Computed values

| Compound | Space group | System | Functional | Remark | Result | observed |
|---|---|---|---|---|---|---|
| NaLiGa2Se4 | I-4 | - | LDA | - | average volume per atom 24.0 Å^3/atom | - |
| MgCd2ZnSO3 | Pm | +1.6% strain along [010], no Poisson relaxation | r²SCAN+rVV10 | - | elastic strain energy 1.728 meV atom⁻¹; uniaxial stress (tension positive) 2.202 GPa | - |
| Ba2RhVO6 | Fm-3m | - | HSE06 | - | calculated band gap 1.86 eV | - |
| AgTlSiSe4 | I-4 | - | r²SCAN+SOC | - | harmonic mean of the directional hole effective masses 0.358 m0 | - |
| FrTlIBr | P2/m | - | r2SCAN | - | average volume per atom 48.6 Å^3/atom | - |
| CaIn2S3O | Cm | - | vdW-DF2 | - | average volume per atom 23.2 Å^3/atom | - |
| InAlP2 | P-4m2 | +1.5% (110) biaxial strain, out-of-plane dimension fixed | GFN1-xTB (tight binding) | - | elastic strain energy 4.849 meV atom⁻¹; average of the two in-plane principal stresses (tension taken as positive) 2.104 GPa | - |
| Sc3MnPb2 | P-3m1 | - | MACE-MPA-0 (machine-learned potential) | - | arithmetic mean of the Voigt and Reuss shear moduli 16.83 GPa; VRH-averaged elastic modulus E 46.30 GPa; maximum zone-centre phonon frequency ω_max of the modelled cell 192.6 1/cm; Poisson's ratio ν_H in the Hill approximation 0.376; speed of sound (longitudinal, polycrystalline) 3.366 km/s; transverse sound velocity v_t of the polycrystalline aggregate 1.502 km/s | - |
| AcLaTl2Se2S2 | P2/m | +2.25% shear strain between [010] and [100] | r²SCAN-L | - | calculated band gap 2.16 eV | - |
| CePdBi | P63/mmc | using the CePdSb cell parameters | PET-OMat-S (machine-learned potential) | without LO-TO splitting | highest Γ-point phonon frequency 188 1/cm | - |
| BiSAt | P21/m | - | HSE06+D3(BJ) | - | calculated band gap 1.72 eV | - |
| In5Ga2As7 | R3m | - | PBE0 | - | calculated band gap 0.95 eV | - |
| Li3SbS4 | P-43m | +0.5% biaxial strain parallel to (001) | r²SCAN+SOC | - | average volume per atom 21.7 Å^3/atom | - |
| HSbS2 | C2/m | - | rVV10 | - | average volume per atom 21.6 Å^3/atom | - |
| LaYBi2 | R-3m | +1% biaxial strain parallel to (10-10) | r²SCAN+SOC | - | average volume per atom 34.4 Å^3/atom | - |
| Ca2N2H | C2/c | using the Ba2N2H cell parameters | AM05 | - | calculated band gap 0.00 eV | - |
| TaP | I41md | -3.6% uniaxial strain along [001] | vdW-DF2 | without LO-TO splitting | highest Γ-point phonon frequency 394 1/cm | unstrained TaP (non-centrosymmetric body-centred tetragonal (NbAs type), I41md): highest zone-centre phonon = 410.9 cm⁻¹ (single crystal, 300 K, polarized micro-Raman) |
| InPbTe | R-3m | - | r²SCAN+rVV10 | without LO-TO splitting | highest Γ-point phonon frequency 171 1/cm | - |
| Sr5CaGe2O2 | I4/mmm | - | PBEsol | - | E_form -1.49 eV per atom | - |
| Ba3Hf2ZrO9 | Cmmm | - | PBEsol | - | lowest zone-centre optic mode frequency (negative when imaginary) 75.18 1/cm; ⟨ε_∞⟩ 4.821; direction-averaged n(0) 2.196 | - |
| 2H-CuAlO2 | P63/mmc | -1.5% strain applied along the [1-100] axis | PET-OMAD-S (machine-learned potential) | - | Tr(κ_L)/3 at 300 K 49.51 W m-1 K-1; κ_L (⊥ c, 300 K) 50.19 W m-1 K-1; lattice thermal conductivity in the c direction at 300 K 48.14 W m-1 K-1; lattice thermal conductivity (κ_xx + κ_yy + κ_zz)/3 at 300 K with one isotope per element 50.10 W m-1 K-1 | unstrained CuAlO2 (delafossite, R-3m): thermal conductivity = 3.5 W/(m K) (298 K, bulk material), thermal conductivity = 3.5 W/(m K) (298 K) |
| In4NPAs2 | R3m | +2% strain along [1-100], no Poisson relaxation | HSE06 | - | calculated band gap 0.00 eV | - |
| Ge3Si7 | R3m | +1.5% biaxial strain in the (0001) plane, other dimensions held | LDA | - | elastic strain energy 6.244 meV atom⁻¹; average of the two in-plane principal stresses (tension taken as positive) 3.110 GPa | - |
| RbHgInF6 | P312 | - | PBEsol | - | static dielectric constant ε_0 6.4 | - |